DFT results

1. HoCuIn [P-62m]: r2SCAN meta-GGA highest mode slope 4.5 cm-1/GPa, highest mode Gruneisen parameter 2.19, least Gruneisen parameter of modes from 50 cm-1 1.3, bulk modulus 86 GPa
2. DyNiB4 [I4/mmm]: r2SCAN meta-GGA highest mode slope 7.6 cm-1/GPa, highest mode Gruneisen parameter 1.32, least Gruneisen parameter of modes from 50 cm-1 0.38, bulk modulus 198 GPa
3. Hf5GaSb3 [P6_3/mcm]: r2SCAN meta-GGA highest mode slope 2.6 cm-1/GPa, highest mode Gruneisen parameter 1.40, least Gruneisen parameter of modes from 50 cm-1 1.1, bulk modulus 128 GPa
4. MgSO4 [Cmcm]: r2SCAN meta-GGA highest mode slope 4.9 cm-1/GPa, highest mode Gruneisen parameter 0.27, least Gruneisen parameter of modes from 50 cm-1 0.14, bulk modulus 71 GPa [expt.: bulk modulus 64.11 GPa (neutron powder diffraction to 6.4 GPa at room temperature)]
5. ZnMoO2 [R-3m]: r2SCAN+U highest mode slope 6.4 cm-1/GPa, highest mode Gruneisen parameter 1.25, least Gruneisen parameter of modes from 50 cm-1 -1.9, bulk modulus 103 GPa
6. PtSe [P4_2/mmc]: r2SCAN meta-GGA highest mode slope 3.4 cm-1/GPa, highest mode Gruneisen parameter 1.29, least Gruneisen parameter of modes from 50 cm-1 0.4, bulk modulus 110 GPa
7. epsilon-InSe: r2SCAN+rVV10 highest mode slope 4.8 cm-1/GPa, highest mode Gruneisen parameter 0.53, least Gruneisen parameter of modes from 50 cm-1 0.32, bulk modulus 25 GPa [expt.: InSe (γ, R3m): bulk modulus 24 GPa (single crystal, single-crystal XRD)]
8. perovskite YTiO3: r2SCAN+U highest mode slope 4.5 cm-1/GPa, highest mode Gruneisen parameter 1.29, least Gruneisen parameter of modes from 50 cm-1 0.19, bulk modulus 186 GPa [expt.: bulk modulus 163 GPa (orthorhombic perovskite (GdFeO3 type), 295 K, synchrotron powder XRD in diamond-anvil cell)]
9. Ag4Au4In [I4/mmm]: r2SCAN meta-GGA highest mode slope 3.5 cm-1/GPa, highest mode Gruneisen parameter 2.90, least Gruneisen parameter of modes from 50 cm-1 2.7, bulk modulus 117 GPa
10. Hf5S8 [R-3m]: r2SCAN meta-GGA highest mode slope 7.8 cm-1/GPa, highest mode Gruneisen parameter 1.59, least Gruneisen parameter of modes from 50 cm-1 0.42, bulk modulus 81 GPa
11. MnCr2Se4 [C2/m]: r2SCAN meta-GGA highest mode slope 3.1 cm-1/GPa, highest mode Gruneisen parameter 0.68, least Gruneisen parameter of modes from 50 cm-1 0.3, bulk modulus 61 GPa
12. Hf3Al3C5 [P63/mmc]: r2SCAN meta-GGA highest mode slope 4.5 cm-1/GPa, highest mode Gruneisen parameter 1.16, least Gruneisen parameter of modes from 50 cm-1 1.06, bulk modulus 212 GPa
13. Ti5CuSb2 [I4/mcm]: r2SCAN meta-GGA highest mode slope 4.5 cm-1/GPa, highest mode Gruneisen parameter 1.55, least Gruneisen parameter of modes from 50 cm-1 -0.5, bulk modulus 121 GPa
14. Ti2Co3Si [P63/mmc]: r2SCAN meta-GGA highest mode slope 4.9 cm-1/GPa, highest mode Gruneisen parameter 2.19, bulk modulus 214 GPa
15. perovskite YGaO3 [Pnma]: r2SCAN meta-GGA highest mode slope 5.7 cm-1/GPa, highest mode Gruneisen parameter 1.68, least Gruneisen parameter of modes from 50 cm-1 0.74, bulk modulus 201 GPa
16. WMoO4 [Cmmm]: r2SCAN+U highest mode slope 3.8 cm-1/GPa, highest mode Gruneisen parameter 1.13, least Gruneisen parameter of modes from 50 cm-1 -4.2, bulk modulus 229 GPa
17. In3S4 [Fd-3m]: r2SCAN meta-GGA highest mode slope 11.3 cm-1/GPa, highest mode Gruneisen parameter 2.46, least Gruneisen parameter of modes from 50 cm-1 -0.9, bulk modulus 64 GPa
18. SrZnAsF [P4/nmm]: r2SCAN meta-GGA highest mode slope 6.3 cm-1/GPa, highest mode Gruneisen parameter 1.26, least Gruneisen parameter of modes from 50 cm-1 0.8, bulk modulus 59 GPa
19. LaSeF [P6_3/mmc]: r2SCAN meta-GGA highest mode slope 7.2 cm-1/GPa, highest mode Gruneisen parameter 2.00, least Gruneisen parameter of modes from 50 cm-1 0.23, bulk modulus 83 GPa
20. ordered In0.875Al0.125As [F-43m]: r2SCAN+rVV10 highest mode slope 8.0 cm-1/GPa, highest mode Gruneisen parameter 1.54, least Gruneisen parameter of modes from 50 cm-1 -2.3, bulk modulus 62 GPa
21. rhombohedral Cr2S3 [R-3]: r2SCAN meta-GGA highest mode slope 6.0 cm-1/GPa, highest mode Gruneisen parameter 1.21, least Gruneisen parameter of modes from 50 cm-1 0.0, bulk modulus 73 GPa
22. Zn3BeS4 [R3m]: r2SCAN meta-GGA highest mode slope 6.8 cm-1/GPa, highest mode Gruneisen parameter 0.95, least Gruneisen parameter of modes from 50 cm-1 -1.0, bulk modulus 82 GPa
23. Fe6Si2B [P-62m]: r2SCAN meta-GGA highest mode slope 4.5 cm-1/GPa, highest mode Gruneisen parameter 1.52, least Gruneisen parameter of modes from 50 cm-1 1.2, bulk modulus 208 GPa
24. Mn2Fe21B6 [Fm-3m]: r2SCAN meta-GGA highest mode slope 4.8 cm-1/GPa, highest mode Gruneisen parameter 1.31, least Gruneisen parameter of modes from 50 cm-1 0.3, bulk modulus 166 GPa
25. Sc3SiSe2 [C2/c]: r2SCAN meta-GGA highest mode slope 4.8 cm-1/GPa, highest mode Gruneisen parameter 1.15, least Gruneisen parameter of modes from 50 cm-1 0.1, bulk modulus 84 GPa
26. Ti3Si [P42/n]: r2SCAN meta-GGA highest mode slope 4.7 cm-1/GPa, highest mode Gruneisen parameter 1.56, least Gruneisen parameter of modes from 50 cm-1 -0.1, bulk modulus 132 GPa
27. barytocalcite Ba0.5Ca0.5CO3: r2SCAN meta-GGA highest mode slope 5.8 cm-1/GPa, highest mode Gruneisen parameter 0.23, least Gruneisen parameter of modes from 50 cm-1 -0.2, bulk modulus 60 GPa [expt.: bulk modulus 57 GPa (barytocalcite, monoclinic, single crystal, 300 K, high-pressure single-crystal and powder XRD)]
28. Pd5InP [P4/mmm]: r2SCAN meta-GGA highest mode slope 4.0 cm-1/GPa, highest mode Gruneisen parameter 2.10, least Gruneisen parameter of modes from 50 cm-1 2.1, bulk modulus 171 GPa
29. Ba3MnN3 [P6_3/m]: r2SCAN meta-GGA highest mode slope 5.9 cm-1/GPa, highest mode Gruneisen parameter 0.29, least Gruneisen parameter of modes from 50 cm-1 0.0, bulk modulus 36 GPa
30. CaGd2O4 [Fd-3m]: r2SCAN meta-GGA highest mode slope 6.0 cm-1/GPa, highest mode Gruneisen parameter 1.26, least Gruneisen parameter of modes from 50 cm-1 -1.7, bulk modulus 114 GPa
31. Sc3CSb [Pm-3m]: r2SCAN meta-GGA highest mode slope 8.0 cm-1/GPa, highest mode Gruneisen parameter 1.68, least Gruneisen parameter of modes from 50 cm-1 0.79, bulk modulus 106 GPa
32. antiperovskite Tb3InN: r2SCAN meta-GGA highest mode slope 8.0 cm-1/GPa, highest mode Gruneisen parameter 1.87, least Gruneisen parameter of modes from 50 cm-1 0.6, bulk modulus 93 GPa